Compound, Space group, System, measured, Functional, Remark, Result
MgSnO2, -, two-dimensional structure, -, PBE+D3(BJ), -, ΔEf -1.73 eV/atom
ordered Ta0.5Nb0.5Si, R-3m, -, -, PET-OMat-S (machine-learned potential), -, ΔEf -0.13 eV/atom
Mg2Si, Fm-3m, -, formation enthalpy -67 kJ/mol, DFT-PBE, -, ΔEf -0.16 eV/atom
Mg2TiSiO6, R3, at 9 GPa, -, DFT-PBE, without LO-TO splitting, highest optical phonon frequency at Γ 743 1/cm
NbSn2S6, P-3m1, -, -, DFT (LDA), -, min. optical phonon freq. at Γ (imag. as negative) 31.78 1/cm
TaSi2 (tantalum disilicide), P6/mmm, -, -, SCAN, -, total DOS at the Fermi energy 0.373 states/eV per atom; mean Fermi velocity ⟨vF⟩ 9.439 10⁵ m/s
ordered Sn0.0625Si0.4375Ge0.5, Pm, "(100) biaxial strain, ε = -1%", -, DFT-PBEsol, doubtful: the gap is so narrow that the bands may be crossed or inverted, calculated energy gap 0.07 eV
Zn3S2Se, I-4m2, "(001) biaxial strain, ε = -1.5%", -, DFT-r2SCAN, -, average volume per atom 20.3 Å3/atom
WRe3, P4/mmm, -, "WRe3 (α-Mn type, I-43m): Debye temperature 348 K (calorimetric)", DFT-PBEsol, -, C33 471.8 GPa; C44 187.2 GPa; Poisson's ratio νH in the Hill approximation 0.344; polycrystalline P-wave velocity 5.108 km s⁻¹; transverse elastic wave velocity in the polycrystal 2.488 km s⁻¹; elastic Debye temperature θD 338.1 K
ZnIn2P2I2, R3m, -, -, DFT (LDA), -, "near-Fermi-level density of states (DOS, window half-width ≈ 0.4 eV) 0.291 states/eV per atom"
Mo6NiS8, R-3, -, -, DFT (LDA), doubtful, "near-Fermi-level density of states (DOS, window half-width ≈ 0.4 eV) 0.675 states/eV per atom; electron spin polarization in an energy window around EF -6.73 %"
La2FeAlO6, P4/mmm, -, -, DFT-PBEsol, -, average volume per atom 10.8 Å3/atom
HfO2, Pca21, -, -, MACE-MPA-0 (machine-learned potential), -, relative energy E_rel (reference: P42/nmc structure) -22.08 meV atom⁻¹
PbSi5C6, P3m1, -, -, DFT-PBEsol, -, C44 116.3 GPa
Ge8SSe4Te3, Pm, +1.5% [010] uniaxial strain, -, rev-vdW-DF2, -, maximum distance from Ge to its first-shell neighbors 3.113 Å; ⟨ε⊥⟩ -0.535 %
SnSiO4, P2, "+1.5% uniaxial strain along [010], other dimensions held", -, DFT-PBE, -, effective mass of electrons 0.52 m_e
ordered Mg0.5Cd0.5Te, P3m1, -, -, HSE06@PBE, -, calculated energy gap 2.22 eV
ordered Ga0.5Al0.5P, P3m1, in the GaAlAs2 lattice, -, DFT-PBEsol, -, Voigt–Reuss–Hill shear modulus 44.08 GPa; Young's modulus (Voigt–Reuss–Hill average) 101.9 GPa; C11 113.1 GPa; C12 22.29 GPa; C13 11.65 GPa
CoSb3 (cobalt triantimonide), Im-3, "+1.5% strain along the [111] axis, no transverse cell relaxation", -, DFT-PBE, -, "E_strained − E_unstrained 2.398 meV atom⁻¹; σ (uniaxial, tension positive) 2.191 GPa"
Hf3Zr2TiN6, Cm, -, -, RPBE, -, calculated energy gap 0.00 eV
NaNbS2, P63/mmc, -, -, HSE06@PBE, -, calculated lowest direct bandgap 1.836 eV
ordered SnS1.75Se0.25, R3m, -2% [0001] uniaxial strain, -, PET-OMAD-S+D3(BJ) (machine-learned potential), -, average volume per atom 21.8 Å3/atom
TiPtSe4, P2/m, -, -, LAK, doubtful: it includes the strain energy of another functional's geometry, ΔEf -0.69 eV/atom
Ba2TiPbO6, Amm2, -, -, DFT-PBEsol, -, unit-cell parameter a 8.118 Å; lattice parameter b 5.921 Å; cell length c 5.990 Å; volumetric mass density 7.218 g/cm³; mean nearest-neighbour (NN) spacing 2.118 Å; minimum first-shell distance around Ti 1.829 Å
HgZnGaSb2, P2/m, at 2 GPa, -, DFT-PBE, -, maximum distance from Ga to its first-shell neighbors 3.103 Å; (V − V0)/V0 -4.980 %
Li2NiCo3O8, R3m, at p = 1.5 GPa, -, DFT-PBE, -, average volume per atom 9.2 Å3/atom
Ti7CN6, R-3m, -, -, PET-OMat-S (machine-learned potential), -, C44 172.2 GPa; Poisson's ratio νH in the Hill approximation 0.251; polycrystalline P-wave velocity 9.589 km s⁻¹; transverse elastic wave velocity in the polycrystal 5.529 km s⁻¹; elastic Debye temperature θD 856.9 K
Sc3InN4, P4/mmm, +1% uniaxial strain along [100], -, DFT-PBEsol, -, cell length c 9.062 Å; volumetric mass density 5.455 g/cm³; mean nearest-neighbour (NN) spacing 2.224 Å; minimum first-shell distance around N 2.189 Å; maximum distance from N to its first-shell neighbors 2.342 Å; ⟨ε⊥⟩ -0.208 %
GaBAsSb, R3m, -, -, PBE+D3(BJ), -, hole conductivity effective mass (directional harmonic mean) 0.144 m_e
ZnGeN2 (zinc germanium nitride), P3m1, "+2.25% biaxial strain parallel to (0001), zero out-of-plane strain", "unstrained ZnGeN2 (Pna21): highest zone-centre phonon 785.9 cm⁻¹ (single crystal, polarized micro-Raman)", PET-OMat-S+D3(BJ) (machine-learned potential), without LO-TO splitting, highest optical phonon frequency at Γ 725 1/cm
K4AlTaCl12, R-3m, +1.6% biaxial strain in the (10-10) plane, -, DFT-PBEsol, -, average volume per atom 27.0 Å3/atom
Ge2SeTe, R-3m, -, -, DFT-r2SCAN, -, calculated lowest direct bandgap 0.396 eV